DFT results

## zinc-blende AlP (space group F-43m)
GW (G0W0 from PBE) results
theoretical band gap: 2.4 eV
experiment: band gap 2.5 eV

## hexagonal HfZrN₂ (space group No. 187), under uniaxial strain of +1% in the [11̄00] direction
optB86b-vdW results
density of states within about 0.2 eV of the Fermi energy: 0.264 states/eV per atom
energy relative to the unstrained structure: 1.547 meV/atom
uniaxial stress (tension positive): 4.413 GPa

## orthorhombic Sn₂SSe (space group No. 25), under biaxial strain of -2% in the (001) plane
PBE results
energy relative to the unstrained structure: 6.784 meV/atom
mean biaxial stress (tension positive): -2.006 GPa

## Ba3O2Te (space group I4/mmm)
SevenNet-0 (machine-learned potential) results
ΔEf: -2.0 eV atom⁻¹

## tetragonal Cr₂ZrCN₂ (space group No. 107), under biaxial strain of -1.2% in the (001) plane
r2SCAN results
(001) out-of-plane strain: 0.501 %

## tetragonal AuReO₄ (space group No. 88)
r2SCAN results
remark: doubtful: it relaxed to a cell whose proportions differ from the given one's by over 8%; without LO-TO splitting
maximum zone-center phonon frequency (no LO-TO splitting): 932 cm⁻¹

## trigonal Al₈Te₃Se₃S₂ (space group No. 156)
PBE+D3(BJ) results
volume: 26 Å3/atom

## orthorhombic AsTaO₄ (space group No. 65), using the SbTaO₄ cell parameters
PBE results
average electron effective mass: 0.51 m₀